DFT results

| Compound | Space group | System | Theory | Remark | Result | experiment |
|---|---|---|---|---|---|---|
| WB₄ | P6₃/mmc, no. 194 | - | revPBE+D3 | - | effective isotropic shear modulus μ 233 GPa; isotropic Young's modulus 561 GPa; ν (polycrystalline) 0.203; elastic stiffness coefficient c11 595 GPa; elastic stiffness coefficient c12 134 GPa; elastic stiffness coefficient c13 104 GPa | - |
| orthorhombic As₂O₅ | - | - | LAK | - | unit cell dimension a 4.663 Å; lattice parameter b 8.483 Å; c 8.750 Å | a = 4.626, b = 8.45, c = 8.646 Å (diffraction, on the paper's own axes) |
| CdSb | Pbca, no. 61 | - | DFT (LDA) | - | K_0 53 GPa | - |
| cubic double perovskite Sr₂AlNbO₆ | - | - | PBE0 | - | cell volume per atom 11.7 Å³ per atom | - |
| delafossite AgInO2 | R-3m | - | B3LYP | - | calculated min. direct gap 2.72 eV | smallest direct gap = 3.0 eV (3-layer polytype, powder, diffuse reflectance) |
| Ag8GeS6 | Pna21 | - | DFT (LDA) | it relaxed far from the starting structure | unit cell dimension a 14.713 Å; lattice parameter b 7.243 Å; c 10.357 Å | a = 15.149, b = 7.476, c = 10.589 Å (diffraction, on the paper's own axes) |
| cubic Laves phase GdIr₂ | - | - | DFT-PBE | - | unit cell dimension a 7.610 Å | a = 7.55 Å (C15 Cu2Mg type) |
| K2Hg3Sn2S8 | Aea2 | on the r2SCAN+rVV10 structure | LC-ωPBE | - | calculated E_gap 6.91 eV | band gap = 2.4 eV (α, orthorhombic) |
| LiInS2 | Pna21 | - | RPBE | - | cell volume per atom 24.5 Å³ per atom | volume = 22.43 Å³/atom (diffraction) |
| alpha-MoO3 | Pnma | - | vdW-DF2 | without LO-TO splitting | highest-frequency Γ mode without LO–TO splitting 974 cm⁻¹ | highest zone-centre phonon = 995 cm⁻¹ (α, orthorhombic, powder, Raman-active modes only, Raman scattering) |
| O3-LiVO₂ | - | - | r2SCANh | - | Debye temperature θ_D 716 K | - |
| CsCuS₆ | P-1, no. 2 | - | r2SCAN+D4 | - | unit cell dimension a 7.166 Å; lattice parameter b 10.695 Å; c 11.168 Å; unit cell angle ∠(b, c) 74.35 °; β 85.49 °; γ 78.22 ° | - |
| cubic CsPbCl₃ | - | - | LAK | - | calculated E_gap 2.83 eV | - |
| NdVO₄ | I4₁/amd, no. 141 | - | optB86b-vdW | - | unit cell dimension a 7.360 Å; c 6.439 Å | a = 7.31, c = 6.42 Å (ZrSiO4 type) |
| alpha-Na₂B₄O₇ | P-1, no. 2 | - | r2SCAN0 | - | calculated E_gap 7.50 eV | - |
| cubic diamond (C) | - | - | PBE0 | - | total (electronic + ionic) dielectric constant 5.5 | static permittivity = 5.7 (cubic) |
| benitoite (BaTiSi₃O₉) | - | - | B3LYP | - | unit cell dimension a 6.702 Å; c 9.836 Å | a = 6.64, c = 9.754 Å (benitoite, low-pressure hexagonal, single crystal, 294 K, single-crystal X-ray diffraction) |
| KTP-type RbTiO(PO₄) | - | - | PBE+D3 | - | unit cell dimension a 13.021 Å; lattice parameter b 6.542 Å; c 10.580 Å | a = 12.995, b = 6.518, c = 10.582 Å (diffraction, on the paper's own axes) |
| hexagonal Na3Sb | P63/mmc | on the r2SCAN+rVV10 structure | PBE0 | - | calculated min. direct gap 1.60 eV | band gap = 1.1 eV (α) |
| zinc blende AlP | F-43m, no. 216 | - | PBE+D3 | - | maximum phonon frequency at Γ with the non-analytical term correction 497 cm⁻¹; ν_LO(Γ) 497 cm⁻¹ | zone-centre LO phonon = 62.1 meV (zincblende) |
| RbOs₂O₆ β-pyrochlore | - | - | r2SCAN0 | - | cell volume per atom 14.1 Å³ per atom | volume = 14.37 Å³/atom (300 K, diffraction) |
| calcite-type MnCO₃ | - | - | vdW-DF-cx | - | spin magnetic moment of Mn 4.15 Bohr magnetons | ordered moment = 5 μB (calcite, for Mn) |
| ordoñezite (ZnSb₂O₆) | - | structure from r2SCAN relaxation | an optimally tuned hybrid with spin-orbit coupling | - | calculated E_gap 3.48 eV | band gap = 3.35 eV (powder, UV-vis diffuse reflectance) |
| LuNi2B2C | I4/mmm | - | PBE+D3 | - | K_0 202 GPa | - |